DFT results

At the PBEsol level, V4AlC3 MAX phase (P63/mmc, #194) (under biaxial strain of +1.5% in the (0001) plane) shows a DOS near EF (about ±0.4 eV) of 0.455 states/eV per atom.
According to PBEsol, Mn1 Te2 Zn1 (R-3m, #166) (+2.4% strain along [0001], no Poisson relaxation) has a DOS near EF (about ±0.2 eV) of 0.513 states/eV per atom, an avg. Fermi velocity vF of 4.902 10⁵ m/s, an electron spin polarization in an energy window around EF of 0.55 %, a largest atomic spin magnetic moment of 3.625 μB, a ΔE vs. the undeformed cell of 3.960 meV atom⁻¹ and a uniaxial normal stress (compression negative) of 2.341 GPa.
According to r2SCAN, Ag1 Cs1 F3 (I4/mcm, #140) (under biaxial strain of -1.2% in the (100) plane) has a volume of 17.3 A^3/atom. As measured, unstrained Ag1 Cs1 F3 (I4/mcm) has a volume of 17.94 Å³/atom (diffraction).
According to PBE+D3(BJ), Mo2 Re1 S8 Ti1 (P3m1, #156) has an a of 3.195 angstrom, a unit-cell parameter c of 23.62 angstrom, a crystal density of 5.426 g/cm3 and an average nearest-neighbor distance ⟨dNN⟩ of 2.400 angstrom.
According to PBEsol, GeSi2N4 (Pm) (+3% uniaxial strain along [010]) has an a of 7.689 angstrom, a unit cell dimension b of 3.055 angstrom, a unit-cell parameter c of 7.725 angstrom, a crystal density of 3.892 g/cm3, an average nearest-neighbor distance ⟨dNN⟩ of 1.755 angstrom and a distance from silicon to the closest atom in its first coordination shell of 1.725 angstrom.
At the PET-OMAD-S+D3(BJ) (machine-learned potential) level, Cl3 Cu1 Li2 (P-3m1, #164) (under 3 GPa pressure) shows a volume of 14.4 A^3/atom.
At the PBE level, ordered Ge0.5Si1.5C3 (Cm, #8) (under biaxial strain of +2.4% in the (010) plane) shows a volume of 10.3 A^3/atom.
According to PBE, GeSi3 (P3m1) (+0.8% uniaxial strain along [0001]) has a ΔE vs. the undeformed cell of 0.771 meV atom⁻¹ and a uniaxial normal stress (compression negative) of 1.446 GPa.
At the LAK level, Al2 Ga2 N3 Sb1 (Pm, #6) (under biaxial strain of -0.75% in the (001) plane) shows a DOS near EF (about ±0.2 eV) of 0.083 states/eV per atom.
At the LDA level, ordered MoSe0.5Te1.5 (P-6m2, #187) (remark: doubtful: it includes the strain energy of another functional's geometry) shows a ΔEf of -0.31 eV per atom.
According to r2SCAN, Ba1 O6 Pb1 Sr1 Zr1 (Pmmm, #47) has a volume of 14.9 A^3/atom.
According to LDA, Cl1 H1 (I4mm, #107) (under 3 GPa pressure) has a computed band-gap energy of 3.71 eV.